HSE06@PBE gives GaBPSb [P3m1] (ε_[0001] = -4.5%, uniaxial) a calculated smallest direct gap of 1.131 eV.
GGA-PBEsol gives nitratine (NaNO3) (pressure: 2.5 GPa) a calculated smallest direct gap of 3.324 eV.
GGA-PBE gives rutile SnO2 [P42/mnm] a calculated smallest direct gap of 0.633 eV. Experiment gives it a band gap of 3.7 eV (rutile).
DFT-LDA gives beta-cristobalite SiO2 [I-42d] a calculated smallest direct gap of 5.611 eV. In experiments on SiO2 (P42/mnm), the optical gap is 8.75 eV (single crystal, 290 K, optical absorption threshold).
GW (G0W0@PBE) predicts that ZrPtSi [F-43m] has a calculated smallest direct gap of 2.455 eV.
DFT-LDA gives YPtSb [F-43m] (pressure: 0.5 GPa) a calculated smallest direct gap of 0.466 eV. In the lab, YPtSb (F-43m) at ambient pressure shows a band gap of 0.16 eV (high-temperature resistivity).
GFN1-xTB (tight binding) predicts that B1 AgBr (pressure: 2 GPa) has a calculated smallest direct gap of 3.160 eV. In experiments on AgBr (phase not stated) at ambient pressure, the smallest direct gap is 4.44 eV (4.2 K, exciton peak plus binding energy, optical absorption).
HSE06@PBE predicts that tetragonal BaO2 [I4/mmm] (+1.5% shear strain between [110] and [001]) has a calculated smallest direct gap of 3.952 eV.
DFT-LDA predicts that BaCd2P2 [P-3m1] has a calculated smallest direct gap of 0.861 eV. Experimentally, BaCd2P2 (P-3m1) has a band gap of 1.46 eV (powder, photoluminescence).
PBE0 predicts that Li3As [Fm-3m] (fixed Li3Sb cell) has a calculated smallest direct gap of 2.692 eV.
GGA-PBEsol predicts that SiGeO4 [Cmmm] has a calculated smallest direct gap of 3.040 eV.
GGA-PBE predicts that K2Te [Fm-3m] (+2% uniaxial strain along [001]) has a calculated smallest direct gap of 2.192 eV.
GGA-PBEsol predicts that NaLi2Bi [Fm-3m] has a calculated smallest direct gap of 0.541 eV.
non-SCC DFTB (tight binding) predicts that c-BN (pressure: 6 GPa) has a calculated smallest direct gap of 9.131 eV. When BN (hexagonal (h-BN), P63/mmc) is measured, the smallest direct gap is 6.45 eV (film, doped, 300 K, photocurrent excitation spectroscopy).
AM05 predicts that InAlPAs [P3m1] (-0.75% biaxial strain in the (0001) plane) has a calculated smallest direct gap of 1.246 eV.
HSE06@PBE gives Ga2InN3 [P3m1] a calculated smallest direct gap of 1.547 eV.